First-principles data

BLYP gives tetragonal Sb2IrCoO6 (P4mm, tetragonal) a magnetization M of 0.28 μB per atom. r²SCAN+rVV10 predicts that tetragonal Fe8Co7Ni (P4/mmm, tetragonal) (-2% biaxial strain in the (001) plane) has a magnetization M of 2.32 μB per atom. LDA (VWN) predicts that orthorhombic GdScSb4 (Amm2, orthorhombic) has a magnetization M of 1.14 μB per atom. DFT-PBE predicts that Fe2NiNO (I4mm) (-2.4% biaxial strain in the (100) plane, other dimensions held) has a magnetization M of 1.32 μB per atom. DFT (LDA) predicts that cubic FeCr2S4 (Fd-3m, cubic) (+2.4% uniaxial strain along [110]) has a magnetization M of 0.29 μB per atom. In experiments on unstrained FeCr2S4 (normal spinel, Fd-3m), the saturation moment per atom is 0.2686 μB (single crystal, 4.2 K, SQUID magnetometry). LAK predicts that γ′-Fe4C (Pm-3m, cubic) has a magnetization M of 2.16 μB per atom. DFT-PBE gives W3MoFe8 (P3m1) (-2% biaxial strain in the (10-10) plane) (remark: doubtful) a magnetization M of 0.41 μB per atom. DFT-PBEsol predicts that hexagonal RhCu (P-6m2, hexagonal) (remark: doubtful: differences from other cells or methods may come from unequal k-meshes, smearings or other settings) has a magnetization M of 0.00 μB per atom. DFT-PBEsol gives cubic CuRh2O4 (Fd-3m, cubic) (+1.5% uniaxial strain along [110]) a magnetization M of 0.11 μB per atom. DFT-PBEsol predicts that tetragonal FeNi (P4/mmm, tetragonal) (on the lattice of FePd) has a magnetization M of 1.75 μB per atom. As measured, unstrained Fe0.5Ni0.5 (alloy, Fm-3m) has a saturation moment per atom of 1.65 μB (magnetisation). DFT-PBEsol gives tetragonal Fe5Cu3 (I4/mmm, tetragonal) a magnetization M of 1.60 μB per atom. DFT-r2SCAN gives orthorhombic Sr4IrNiO8 (Cmmm, orthorhombic) a magnetization M of 0.00 μB per atom. WC predicts that trigonal FeNi5 (P-3m1, trigonal) has a magnetization M of 0.94 μB per atom. DFT-HSE06 predicts that BiFe2SbO6 (Cm) (+2% biaxial strain in the (100) plane) has a magnetization M of 1.00 μB per atom. DFT-PBEsol gives trigonal MnNiSe2 (P-3m1, trigonal) (at 2.5 GPa) a magnetization M of 0.77 μB per atom. DFT-PBEsol gives tetragonal GdNi2Si2 (I4/mmm, tetragonal) a magnetization M of 1.43 μB per atom. DFT-PBE predicts that SrFe2Bi2 (I4/mmm) has a magnetization M of 0.99 μB per atom. DFT-PBEsol predicts that tetragonal K2MnCoF6 (P4/mmm, tetragonal) (+2.4% uniaxial strain along [100], other dimensions held) (remark: not the ground state) has a magnetization M of 0.77 μB per atom. DFT-r2SCAN predicts that Sr2NiAl6O12 (R-3) has a magnetization M of 0.10 μB per atom. revPBE gives ScV3As5 (P-62m) (at 6 GPa) a magnetization M of 0.26 μB per atom. DFT-HSE06 gives CrTaSe4 (Cmmm) a magnetization M of 0.52 μB per atom. WC gives tetragonal FeCo2Pt3Ni2 (P4mm, tetragonal) a magnetization M of 1.07 μB per atom. DFT-r2SCAN gives CeAsS (P4/nmm) (remark: doubtful: the cells may be in different spin or electronic states, so their differences needn't come from the stated change) a magnetization M of 0.23 μB per atom. DFT-r2SCAN gives orthorhombic TiVMn2B2 (Fmm2, orthorhombic) (+3% shear strain between [010] and [100]) a magnetization M of 0.48 μB per atom. DFT-r2SCAN gives LiPbV2F9 (C2/c) a magnetization M of 0.00 μB per atom. PBE+U gives orthorhombic Rb2Li3FeO4 (Ibam, orthorhombic) a magnetization M of 0.50 μB per atom. DFT-PBE gives ilmenite-type MnTiO3 (-1.5% biaxial strain in the (0001) plane) a magnetization M of 0.00 μB per atom. DFT-r2SCAN predicts that A-site-ordered perovskite BaLaCo2O6 (P4/mmm, tetragonal) (remark: doubtful) has a magnetization M of 0.47 μB per atom. Experimentally, it has a saturation moment per atom of 0.3 μB (5 K, SQUID magnetometry). PBEsol+U predicts that monoclinic CdCo2O3 (C2/m, monoclinic) (+2% biaxial strain in the (001) plane) has a magnetization M of 0.00 μB per atom. DFT-PBE predicts that a 2D sheet of VSn3S8 has a magnetization M of 0.08 μB per atom. DFT-r2SCAN predicts that CaMnC2O6 (R-3) has a magnetization M of 0.50 μB per atom. DFT-PBEsol predicts that SrFe2ZrO6 (P4/mmm) has a magnetization M of 0.42 μB per atom.